Computed values

Formula	measured	Method	Remark	Cell volume per atom [Å³/atom]
A-La2O3	La2O3 (Ia-3): volume = 18.62 Å³/atom (diffraction)	PET-OMAD-S (machine-learned potential)	doubtful: it relaxed to a cell whose proportions differ from the given one's by over 8%	15.8